Computed values

orthorhombic Pb$_2$ZrSnO$_6$ (space group Amm2, No. 38), +2% biaxial strain in the (001) plane by r2SCAN → calculated min. direct gap 2.703 eV
stishovite (SiO$_2$) (space group P4$_2$/mnm, No. 136) by PBE0 → calculated min. direct gap 8.064 eV [experiment: optical gap = 8.75 eV (single crystal, 290 K, optical absorption threshold)]
orthorhombic Al$_2$B$_2$N$_3$As (space group Pmm2, No. 25) by PBE0 → calculated min. direct gap 2.626 eV
monoclinic WMo$_3$Se$_4$Te$_4$ (space group Pm, No. 6), +2.25% biaxial strain in the (001) plane by HSEsol → calculated min. direct gap 1.367 eV
orthorhombic Cd$_7$HgSe$_6$Te$_2$ (space group Amm2, No. 38) by HSE06@PBE → calculated min. direct gap 0.978 eV
monoclinic OsSbS (space group P2$_1$/c, No. 14), +3% uniaxial strain along [100] by HSE06@PBE → calculated min. direct gap 1.904 eV [experiment: unstrained OsSbS (P21/c): band gap = 1.2 eV (thermal gap, from data above 700 K, resistivity vs temperature)]
BiSbSeTe$_2$, 2D form, -1.5% uniaxial strain along a shortest lattice vector by PBE → calculated min. direct gap 1.042 eV
YScAl2N4 (space group Pmm2), -4.5% uniaxial strain along [100] by r²SCAN+rVV10 → calculated min. direct gap 1.169 eV
antifluorite K$_2$Te by r²SCAN+D3(BJ) → calculated min. direct gap 2.714 eV
cubic LaAlO3 (space group Pm-3m), -1.6% uniaxial strain along [111] by GW (G₀W₀@PBE) → calculated min. direct gap 4.855 eV [experiment: unstrained LaAlO3 (R-3c): band gap = 5.6 eV (single crystal, optical measurement)]
monoclinic ScGaSi$_2$O$_7$ (space group C2, No. 5) by PBE → calculated min. direct gap 4.028 eV
PbSb2O6 (space group R3) by PBE+D3(BJ) → calculated min. direct gap 1.439 eV
rhombohedral Li$_2$NbAsO$_6$ (space group R3, No. 146) by HSE06@PBE → calculated min. direct gap 4.931 eV
GaAlO3 (space group Cm), -0.8% uniaxial strain along [001] by r2SCAN → calculated min. direct gap 4.068 eV [experiment: GaAlO3 (alloy, R-3c): band gap = 6.45 eV (film, XPS energy-loss onset)]
tetragonal ordered Sn$_{0.25}$Si$_{0.75}$ (space group P$\bar{4}$m2, No. 115), +1.5% uniaxial strain along [110] by HSE06@PBE → calculated min. direct gap 0.959 eV
ScGe2SbTe5 (space group P3m1) by GW (G₀W₀@PBE) → calculated min. direct gap 0.580 eV
rhombohedral BaTiO$_3$ (space group R3m, No. 160), -1.2% biaxial strain in the (0001) plane by LDA → calculated min. direct gap 2.161 eV [experiment: unstrained BaTiO3 (P4mm): smallest direct gap = 3.05 eV (298 K, optical absorption)]
cubic HfO$_2$ (space group Fm$\bar{3}$m, No. 225) by PBE → calculated min. direct gap 4.019 eV [experiment: HfO2 (phase not stated): smallest direct gap = 5.9 eV]
rock-salt GeTe by LDA (VWN) → calculated min. direct gap 0.352 eV
monoclinic ordered Ge$_{0.75}$Sn$_{0.25}$O$_2$ (space group C2/m, No. 12) by AM05 → calculated min. direct gap 1.260 eV
cubic ordered Ge$_{0.125}$Si$_{0.875}$ (space group P$\bar{4}$3m, No. 215), -2.25% biaxial strain in the (001) plane, other dimensions held by PBEsol (remark: doubtful: the gap is so narrow that the bands may be crossed or inverted) → calculated min. direct gap 0.124 eV
HfTiZr2Se8 (space group I-42m) by HSEsol (remark: doubtful: the step to a band edge, which was taken from another method's bands, may not hold here) → calculated min. direct gap 0.995 eV
tetragonal ordered Mg$_{0.5}$Cd$_{0.5}$Se (space group I$\bar{4}$2d, No. 122) by PBE → calculated min. direct gap 1.613 eV
AlB3N4 (space group Pmm2), at 2 GPa by HSE06@PBE → calculated min. direct gap 4.032 eV